Calculations on W3S2Se2Te2 (P3m1) (under 1.5 GPa pressure) with TASK yield a direction-averaged hole mass mh (harmonic mean) of 0.918 m₀.
With DFT-PBEsol, we obtain for Pt2CoAl4 (P4/mmm) a lowest q = 0 optical phonon frequency ν_opt (minus sign if imaginary) of 99.49 cm^-1.
When unstrained Co2C (Pnnm) is measured, the volume is 9.38 Å³/atom (diffraction). With DFT-PBEsol, we obtain for Co2C (dicobalt carbide) (Pnnm) (-0.8% [001] uniaxial strain) an atomic volume of 9 Å³/atom.
With PET-OMat-S (machine-learned potential), we obtain for RuCuAl4 (C2/m) (remark: doubtful: it relaxed to a cell whose proportions differ from the given one's by over 8%) an atomic volume of 14 Å³/atom.
Calculations on Ag2GeSSe2 (Cmc21) (+1.2% (001) biaxial strain) with DFT-HSE06 yield a longest Ag–X distance (X = first-shell neighbor) of 2.764 Å and a strain perpendicular to the (001) plane of -1.035 %.
With DFT-r2SCAN, we obtain for C18H14N2O2Te2 (P21/c) (remark: doubtful: it includes the strain energy of another functional's geometry) a formation energy of -0.1 eV/atom.
Calculations on Cd4S2SeTe (P-4m2) with DFT-HSE06 (remark: doubtful: it includes the strain energy of another functional's geometry) yield a formation energy of -0.7 eV/atom.
With SOGGA, we obtain for Zr3Se2Te4 (P-3m1) (-1.5% (0001) biaxial strain) a calculated band gap Eg of 0.0 eV.
Calculations on SrCd2Au2Al2 (R-3m) with optB88-vdW yield a formation energy of -0.4 eV/atom.
Calculations on Lu4ScTl5 (P4/mmm) with DFT-r2SCAN yield a calculated band gap Eg of 0.0 eV.
With MACE-MPA-0 (machine-learned potential), we obtain for cubic dicalcium germanide a formation energy of -0.6 eV/atom.
Calculations on MgLa2GeO6 (R-3) with evGW0@PBEsol yield a calculated smallest valence-to-conduction band gap at the same k-point of 7.950 eV.
With DFT-r2SCAN, we obtain for Sc3Ga2Al2N7 (R3m) (uniaxial [11-20] strain of +2.4%, laterally clamped) a direction-averaged hole mass mh (harmonic mean) of 0.555 m₀, an E_strain of 8.032 meV/atom and a uniaxial tensile stress (negative in compression) of 10.53 GPa.
With PET-OMat-S (machine-learned potential), we obtain for Fe3Pd (P2/m) a G_VRH of 49.01 GPa, an aggregate Young's modulus Y (VRH) of 132.9 GPa, a Poisson's ratio (Hill) of 0.356, a longitudinal acoustic velocity (polycrystalline average) of 4.980 km s⁻¹, an isotropic aggregate VS of 2.356 km s⁻¹ and a Debye temperature from elastic wave velocities of 336.7 K.
Calculations on Mg2RuGa (P63/mmc) with PBEsol+DMFT yield a largest long-lived d-shell local moment in the paramagnetic state of 0.075 μ_B, a maximum instantaneous local moment of a d shell of 1.335 μ_B and a m*/m_band of 1.098.
Calculations on LaNi2S4 (I41/a) (ferromagnetic (110) planes stacked antiferromagnetically) with DFT-r2SCAN (remark: doubtful: the cells may differ in a second way, such as a distortion that only some of them made, so their differences needn't come from the stated change) yield an energy with respect to the ferromagnetically initialized state of -7.82 meV per Ni atom.
With PET-OMat-S (machine-learned potential), we obtain for Y2Pt4PbGa (P-3m1) a B0 of 112 GPa.
Calculations on SrPdCoAl5 (Imm2) with PET-OMat-S (machine-learned potential) yield a lowest q = 0 optical phonon frequency ν_opt (minus sign if imaginary) of 66.72 cm^-1.
Calculations on SnSbSe2 (P21/m) with SevenNet-l3i5 (machine-learned potential) yield a lowest q = 0 optical phonon frequency ν_opt (minus sign if imaginary) of 23.97 cm^-1.
With r2SCAN+D3(BJ), we obtain for W2MoS2Se2Te2 (P3m1) (+3% biaxial strain in the (0001) plane, other dimensions held) an E_strain of 25.66 meV/atom and a mean in-plane normal stress in the tension-positive convention of 6.011 GPa.
Calculations on RbFeGaF6 (P312) with DFT-HSE06 yield a calculated band gap Eg of 3.6 eV.
Calculations on FeCoPd6 (P4/mmm) (under 10 GPa pressure) with DFT (LDA) yield a N(E) within ~0.2 eV of EF of 1.398 states/eV per atom, a spin polarization near the Fermi level of -58.47 % and a largest on-site spin moment of 3.036 μ_B.
Calculations on MnGeBr4 (C2/m) with rVV10 yield an atomic volume of 28 Å³/atom.
With PET-MAD-S 1.6 (machine-learned potential), we obtain for Zr6CO2 (P-31m) a G_VRH of 65.33 GPa, an aggregate Young's modulus Y (VRH) of 169.7 GPa, a second-order elastic constant C11 of 231.8 GPa, a second-order elastic constant C12 of 100.8 GPa, a second-order elastic constant C13 of 88.09 GPa and a second-order elastic constant C33 of 245.8 GPa.
With DFT-r2SCAN, we obtain for LiIrSn2 (Cmcm) a density of 9.011 g/cm^3, an average nearest-neighbor distance of 2.731 Å, a lattice parameter a of 4.178 Å, a unit cell dimension b of 10.20 Å, a lattice parameter c of 7.551 Å and an avg. NN distance at the Li site (13 neighbors) of 3.207 Å.
With DFT-HSE06, we obtain for Ti10SeS7 (P1) (lattice fixed to that of Pt10SeS7) a N(E) within ~0.4 eV of EF of 0.571 states/eV per atom.
With TASK, we obtain for Mg2Cd8S6TeSe3 (Pm) a direction-averaged hole mass mh (harmonic mean) of 0.651 m₀.
With DFT-HSE06, we obtain for Mo2VSe2Te4 (P3m1) (+1% biaxial strain in the (0001) plane) a net spin moment of 0.1 Bohr magnetons per atom.
With DFT-HSE06, we obtain for LaIn2 (Cmmm) an atomic volume of 28 Å³/atom.
With PET-MAD-S 1.6+D3(BJ) (machine-learned potential), we obtain for IrSeF (P3m1) a G_VRH of 28.43 GPa, an aggregate Young's modulus Y (VRH) of 72.78 GPa, a second-order elastic constant C11 of 161.7 GPa, a second-order elastic constant C12 of 66.29 GPa, a second-order elastic constant C13 of 31.05 GPa and a second-order elastic constant C33 of 42.57 GPa.
Calculations on gamma titanium aluminide (+1% [001] uniaxial strain) with LDA (VWN) yield a N(E) within ~0.2 eV of EF of 0.942 states/eV per atom and an average Fermi velocity of 3.601 10⁵ m/s.
Calculations on Ge3SiC4 (P-6m2) (-1% [11-20] uniaxial strain) with rev-vdW-DF2 yield a calculated smallest valence-to-conduction band gap at the same k-point of 1.407 eV.